DFT results

At the PET-OMat-S (machine-learned potential) level, GaAl5Sb3As3 [No. 156] shows a volume per atom of 26.9 A^3/atom. According to revPBE, Sr2TiPbO6 [Fm-3m] has a volume per atom of 14.1 A^3/atom. At the PBEsol+U level, MgZnO2 [No. 166] (-4.5% biaxial strain in the (0001) plane) shows a volume per atom of 8.9 A^3/atom. According to GFN1-xTB (tight binding), SnSi5C2Ge4 [No. 8] has a volume per atom of 19.0 A^3/atom. According to MACE-MPA-0 (machine-learned potential), vacancy-ordered double perovskite K2TiCl6 [Fm-3m] has a volume per atom of 28.9 A^3/atom. As measured, it has a volume of 26.08 Å³/atom (diffraction). At the PBEsol level, lonsdaleite Ge shows a volume per atom of 22.8 A^3/atom. When Ge (Fd-3m) is measured, the volume is 22.63 Å³/atom (298 K, diffraction). According to PBE, Y3Cr6Si2 [No. 121] has a volume per atom of 17.5 A^3/atom. According to Tersoff (force field), SiGe [No. 51] (+2.4% biaxial strain in the (100) plane) has a volume per atom of 22.0 A^3/atom. According to PBE, ZrRuN2 [No. 166] has a volume per atom of 10.7 A^3/atom. According to MEAM (force field), MnFe3Ni4 [I4/mmm] (+1% uniaxial strain along [001]) has a volume per atom of 11.6 A^3/atom. According to revPBE, CdHgZnSe3 [No. 156] has a volume per atom of 28.8 A^3/atom. According to SevenNet-l3i5 (machine-learned potential), InAl3P2As2 [No. 25] has a volume per atom of 23.5 A^3/atom.